{"compound": "SnSi7", "space_group": "P-43m", "method": "MACE-MPA-0 (machine-learned potential)", "bulk modulus [GPa]": 81}
{"compound": "trigonal SrMg2N2", "space_group": "P-3m1, No. 164", "method": "PET-MAD-S 1.6 (machine-learned potential)", "bulk modulus [GPa]": 95}
{"compound": "Nb4CN3", "space_group": "Pmm2", "method": "PET-MAD-S 1.6 (machine-learned potential)", "bulk modulus [GPa]": 268}
{"compound": "Ni9Ga3C", "space_group": "P4/mmm", "method": "PET-OMat-S (machine-learned potential)", "bulk modulus [GPa]": 182}
{"compound": "orthorhombic ZnZr2NiIn", "space_group": "Cmmm, No. 65", "method": "PET-OMat-S (machine-learned potential)", "bulk modulus [GPa]": 107}
{"compound": "cubic YP", "space_group": "Fm-3m, No. 225", "system": "on the lattice of YAs", "method": "DFT-PBE", "bulk modulus [GPa]": 61}
{"compound": "rock-salt ScN", "space_group": "Fm-3m, No. 225", "method": "DFT (LDA)", "bulk modulus [GPa]": 229, "lab value": "bulk modulus = 221 GPa (powder, synchrotron XRD in a diamond anvil cell to 53.9 GPa)"}
{"compound": "PbSrSn2O6", "space_group": "P4/mmm", "method": "SevenNet-0 (machine-learned potential)", "bulk modulus [GPa]": 144}
{"compound": "3R-TaS2", "method": "PBE+D3(BJ)", "bulk modulus [GPa]": 58}
{"compound": "cubic CSi7", "space_group": "P-43m, No. 215", "method": "GFN1-xTB (tight binding)", "bulk modulus [GPa]": 106}
{"compound": "monoclinic Pt2GeSi", "space_group": "P21/m, No. 11", "method": "MACE-MPA-0 (machine-learned potential)", "bulk modulus [GPa]": 171}
{"compound": "tetragonal K2BaGeO4", "space_group": "I-4, No. 82", "method": "DFT-PBEsol", "bulk modulus [GPa]": 40}
{"compound": "κ-Co3AlC", "space_group": "Pm-3m", "system": "on the lattice of Co3ZnC", "method": "DFT-PBE", "bulk modulus [GPa]": 222}
{"compound": "tetragonal ZrW3O8", "space_group": "P-4m2, No. 115", "method": "PET-OMat-S (machine-learned potential)", "remark": "doubtful: it relaxed to a cell whose proportions differ from the given one's by over 8%", "bulk modulus [GPa]": 169}
{"compound": "tetragonal In2GaP3", "space_group": "I-4m2, No. 119", "method": "PET-OMat-S+D3(BJ) (machine-learned potential)", "bulk modulus [GPa]": 70}
{"compound": "Lu2O3", "space_group": "R-3", "method": "r²SCAN+D3(BJ)", "bulk modulus [GPa]": 136, "lab value": "Lu2O3 (Ia-3): bulk modulus = 139 GPa (293 K)"}
{"compound": "HfMn", "space_group": "Pm-3m", "method": "DFT-PBE", "bulk modulus [GPa]": 156}
{"compound": "SnC3Si", "space_group": "R3m", "method": "PET-MAD-S 1.6 (machine-learned potential)", "bulk modulus [GPa]": 187}
{"compound": "monoclinic MnSiCO", "space_group": "Cm, No. 8", "method": "MACE-MPA-0 (machine-learned potential)", "bulk modulus [GPa]": 167}
{"compound": "tetragonal Al2SbAs", "space_group": "P-4m2, No. 115", "method": "DFT-PBE", "bulk modulus [GPa]": 57}
{"compound": "trigonal HgBe3S2Se2", "space_group": "P3m1, No. 156", "method": "SevenNet-0 (machine-learned potential)", "bulk modulus [GPa]": 60}
{"compound": "PdNiGe2", "space_group": "Pmn21", "method": "PET-OMat-S (machine-learned potential)", "bulk modulus [GPa]": 122}
{"compound": "tetragonal LuYAl2O6", "space_group": "P4/mmm, No. 123", "method": "DFT-PBEsol", "bulk modulus [GPa]": 219}
{"compound": "CdHg2Te3", "space_group": "Imm2", "method": "RPBE", "bulk modulus [GPa]": 38}